DFT results

1. L12 PdAu3: DFT-PBEsol atomic volume 16.6 Å³/atom
2. NbW2Mo2 [Fmmm, no. 69], +2% uniaxial strain along [100]: PET-MAD-S 1.6 (machine-learned potential) atomic volume 16.4 Å³/atom
3. ε-tantalum nitride [P-62m, no. 189]: PET-OMAD-S (machine-learned potential) atomic volume 11.2 Å³/atom [expt.: volume = 11.34 Å³/atom (diffraction)]
4. PdPt2Te3 [Cmc21, no. 36], +2% biaxial strain in the (001) plane: PET-OMat-S (machine-learned potential) atomic volume 22.8 Å³/atom
5. molybdenum [Fm-3m, no. 225]: DFT-PBEsol atomic volume 15.6 Å³/atom [expt.: Mo (Im-3m): volume = 15.57 Å³/atom (diffraction)]
6. AlIn5N6 [P-6m2, no. 187]: PBE+D3(BJ) atomic volume 15.4 Å³/atom
7. LaB2C2 [P4/mbm, no. 127], +2% biaxial strain in the (001) plane: DFT-PBE atomic volume 12.0 Å³/atom [expt.: unstrained LaB2C2 (P4/mbm): volume = 11.55 Å³/atom (diffraction)]
8. Li2HfCoP2 [P-4m2, no. 115]: AM05 atomic volume 15.6 Å³/atom
9. Tm2Pr3Fe2 [C2/c, no. 15]: DFT-PBE atomic volume 26.1 Å³/atom
10. rhombohedral graphite (C) [R-3m], -0.75% biaxial strain in the (0001) plane: GFN1-xTB (tight binding) atomic volume 8.4 Å³/atom [expt.: unstrained C (R-3m): volume = 8.74 Å³/atom (diffraction)]
11. Y2Sc3N5 [R-3m, no. 166], -0.75% biaxial strain in the (10-10) plane: DFT-PBEsol atomic volume 12.3 Å³/atom
12. Si5GeP8 [Cc, no. 9]: DFT-r2SCAN atomic volume 20.7 Å³/atom
13. TaSiC2 [P3m1, no. 156], P3m1 order with 38% unlike pairs: PET-OMAD-S (machine-learned potential) atomic volume 12.2 Å³/atom
14. RbLaIrO4 [I4mm], -1% biaxial strain in the (100) plane: DFT-PBE atomic volume 14.5 Å³/atom
15. Hg3S2Te [C2]: PET-OMat-S+D3(BJ) (machine-learned potential) atomic volume 26.2 Å³/atom
16. Ru3RhCo2Al6 [Cmmm, no. 65], +0.8% biaxial strain in the (001) plane: DFT-r2SCAN atomic volume 12.8 Å³/atom
17. NaAgIBr [R3m]: rSCAN atomic volume 28.3 Å³/atom
18. RuCoCuAl3 [Amm2], -1.2% uniaxial strain along [100]: DFT-PBE atomic volume 12.9 Å³/atom
19. CuZnSSe [P3m1, no. 156], +2% biaxial strain in the (10-10) plane: DFT-PBE atomic volume 20.9 Å³/atom
20. HfAu2 [I4/mmm, no. 139]: DFT-PBE atomic volume 18.8 Å³/atom
21. SnGe2Se3 [C2/m, no. 12]: DFT-PBE atomic volume 24.4 Å³/atom
22. zirconium silicate [F-43m, no. 216], -1.5% biaxial strain in the (110) plane: SevenNet-0 (machine-learned potential) atomic volume 23.8 Å³/atom [expt.: unstrained ZrSiO4 (I41/amd): volume = 10.95 Å³/atom (diffraction)]
23. rock-salt tantalum carbide: DFT-PBEsol atomic volume 11.0 Å³/atom [expt.: volume = 11.04 Å³/atom (diffraction)]
24. GeSi2C2Sn [Cm, no. 8], -3% uniaxial strain along [001]: PET-OMAD-S (machine-learned potential) atomic volume 14.9 Å³/atom